SrNbO2S (P4/mmm) by LDA => unit-cell parameter a 4.010 Å, lattice constant c 4.860 Å, density 5.198 g/cm^3, ⟨d_NN⟩ 2.256 Å
Hf2ZrMoN4 (P4mm) by r²SCAN => unit-cell parameter a 3.179 Å, lattice constant c 9.025 Å, density 10.93 g/cm^3, ⟨d_NN⟩ 2.168 Å, minimum first-shell distance around N 2.072 Å, distance from N to its farthest first-shell neighbor 2.453 Å
Ta3S2 (Aem2) by GGA-PBE => unit-cell parameter a 7.525 Å, lattice parameter b 17.39 Å, lattice constant c 5.647 Å, density 10.91 g/cm^3, ⟨d_NN⟩ 2.489 Å, minimum first-shell distance around S 2.446 Å; vs expt.: a = 7.478, b = 17.222, c = 5.605 Å (diffraction, on the paper's own axes)
Li₂GaAlO₄ (C222₁, No. 20), ε_biax = +2% in the (001) plane by GGA-PBE => unit-cell parameter a 7.606 Å, lattice parameter b 7.678 Å, lattice constant c 6.268 Å, density 3.168 g/cm^3, ⟨d_NN⟩ 1.841 Å, minimum first-shell distance around Li 1.962 Å
SmTiFe₅Co₆ (Imm2, No. 44) by GGA-PBE => unit-cell parameter a 4.670 Å, lattice parameter b 8.501 Å, lattice constant c 8.426 Å
4H-carborundum, ε_biax = +1.2% in the (0001) plane by GGA-PBE => unit-cell parameter a 3.130 Å, lattice constant c 10.10 Å, density 3.107 g/cm^3, ⟨d_NN⟩ 1.903 Å, minimum first-shell distance around C 1.900 Å, distance from C to its farthest first-shell neighbor 1.912 Å; vs expt.: unstrained SiC (4H, P63mc): a = 3.08 Å (may contain about 1 at% Al, X-ray diffraction); unstrained SiC (mixed 4H and 6H, P63mc): density 3.21 g/cm³ (ceramic, sintered with 1.5 wt% C added, about 0.6 wt% O in powder)
YAl₂Si₂ (P3̄m1, No. 164), pressurized to 4 GPa by GGA-PBEsol => unit-cell parameter a 4.115 Å, lattice constant c 6.401 Å, density 3.520 g/cm^3, ⟨d_NN⟩ 2.545 Å, minimum first-shell distance around Al 2.461 Å, distance from Al to its farthest first-shell neighbor 2.493 Å; vs expt.: YAl2Si2 (P-3m1) at ambient pressure: a = 4.195, c = 6.581 Å (powder, X-ray diffraction)
Ta₆Cr₃Fe₃C₂ (Imm2, No. 44) by GGA-PBE => unit-cell parameter a 8.056 Å, lattice parameter b 8.089 Å, lattice constant c 11.44 Å
BaPbTi₂O₆ (Pmm2, No. 25), ε_biax = +1.5% in the (100) plane by GGA-PBE => unit-cell parameter a 3.856 Å, lattice parameter b 7.901 Å, lattice constant c 4.676 Å, density 6.251 g/cm^3, ⟨d_NN⟩ 2.021 Å, minimum first-shell distance around Ti 1.752 Å
scandium orthotantalate (Pnc2, No. 30), uniaxial [001] strain of +1.6% by GGA-PBEsol => unit-cell parameter a 5.119 Å, lattice parameter b 4.731 Å, lattice constant c 5.756 Å, density 6.907 g/cm^3, ⟨d_NN⟩ 1.949 Å, minimum first-shell distance around O 1.913 Å
alpha-titanium (P6₃/mmc, No. 194), ε_biax = -2.4% in the (0001) plane by GGA-PBE => unit-cell parameter a 2.868 Å, lattice constant c 4.740 Å, density 4.707 g/cm^3, ⟨d_NN⟩ 2.868 Å, minimum first-shell distance around Ti 2.868 Å, distance from Ti to its farthest first-shell neighbor 2.891 Å; vs expt.: unstrained Ti (P63/mmc): a = 2.951, c = 4.683 Å (polycrystal, X-ray diffraction); unstrained Ti (α (hcp), P63/mmc): density 4.54 g/cm³ (293 K)
Ca4Co2O7 (Cmce) by PBE+U => unit-cell parameter a 12.20 Å, lattice parameter b 5.415 Å, lattice constant c 10.15 Å
ordered Hf₀.₇₅Zr₀.₂₅O₂ (P4̄2m, No. 111), ε_biax = -2.4% in the (001) plane by GGA-PBEsol => unit-cell parameter a 4.915 Å, lattice constant c 5.203 Å, density 9.971 g/cm^3, ⟨d_NN⟩ 2.034 Å, minimum first-shell distance around Zr 2.055 Å, distance from Zr to its farthest first-shell neighbor 2.055 Å
Ti₂SnSiO₈ (Pmmm, No. 47), pressurized to 8 GPa by r²SCAN => unit-cell parameter a 2.925 Å, lattice parameter b 6.365 Å, lattice constant c 6.425 Å, density 5.143 g/cm^3, ⟨d_NN⟩ 1.880 Å, minimum first-shell distance around O 1.841 Å
HfCd2 (P63/mmc), +1% biaxial strain in the (0001) plane by GGA-PBEsol => unit-cell parameter a 5.650 Å, lattice constant c 8.856 Å, density 10.94 g/cm^3, ⟨d_NN⟩ 2.894 Å, minimum first-shell distance around Cd 2.718 Å, distance from Cd to its farthest first-shell neighbor 3.260 Å
TaNbO5 (Pm), +2% uniaxial strain along [001] by LDA => unit-cell parameter a 3.790 Å, lattice constant c 6.848 Å, density 6.303 g/cm^3, distance from O to its farthest first-shell neighbor 2.231 Å, mean strain normal to the load axis -0.907 %
Mo₃ReS₅Se₃ (Cm, No. 8), ε_biax = +1.2% in the (100) plane by PBE+D3(BJ) => unit-cell parameter a 25.19 Å, lattice parameter b 3.211 Å, lattice constant c 5.580 Å, density 6.574 g/cm^3, ⟨d_NN⟩ 2.429 Å, minimum first-shell distance around Mo 2.400 Å
Ge₂Sb₂SeSTe₃ (Cm, No. 8) by r²SCAN => unit-cell parameter a 13.45 Å, lattice parameter b 5.867 Å, lattice constant c 9.595 Å, density 5.401 g/cm^3, ⟨d_NN⟩ 2.662 Å, conventional unit-cell parameter β 134.2 degrees
GeSi2N4 (Pm), at 5 GPa by GGA-PBE => unit-cell parameter a 7.741 Å, lattice parameter b 2.967 Å, lattice constant c 7.759 Å, density 3.968 g/cm^3, ⟨d_NN⟩ 1.752 Å, minimum first-shell distance around Si 1.717 Å
ordered InP₀.₅Sb₀.₅ (R3m, No. 160), ε_biax = +0.8% in the (112̄0) plane by GGA-PBEsol => unit-cell parameter a 4.399 Å, lattice constant c 21.75 Å, density 5.263 g/cm^3, ⟨d_NN⟩ 2.627 Å, minimum first-shell distance around P 2.556 Å, distance from P to its farthest first-shell neighbor 2.650 Å
NbCSi (Fdd2, No. 43), pressurized to 1.5 GPa by GGA-PBE => unit-cell parameter a 5.196 Å, lattice constant c 7.563 Å, density 6.089 g/cm^3, ⟨d_NN⟩ 2.045 Å
spinel Sn3N4 (Fd-3m), at 12 GPa by r²SCAN => unit-cell parameter a 8.879 Å, density 7.823 g/cm^3, ⟨d_NN⟩ 2.080 Å, minimum first-shell distance around N 2.053 Å, distance from N to its farthest first-shell neighbor 2.147 Å, volumetric change -5.447 %; vs expt.: Sn3N4 (Fd-3m) at ambient pressure: a = 9.033 Å (powder X-ray diffraction); Sn3N4 (γ, spinel, Fd-3m) at ambient pressure: density 7.42 g/cm³
SnGe₂N₄ (Pm, No. 6), uniaxial [100] strain of -2.25% by GGA-PBE => unit-cell parameter a 8.083 Å, lattice parameter b 3.231 Å, lattice constant c 8.348 Å, density 5.486 g/cm^3, ⟨d_NN⟩ 1.892 Å, minimum first-shell distance around Sn 1.991 Å
Rb₆BiAs (P4/mmm, No. 123), pressurized to 3 GPa by GGA-PBE => unit-cell parameter a 5.878 Å, lattice constant c 8.422 Å, density 4.547 g/cm^3, ⟨d_NN⟩ 3.586 Å, minimum first-shell distance around Rb 3.557 Å, distance from Rb to its farthest first-shell neighbor 4.415 Å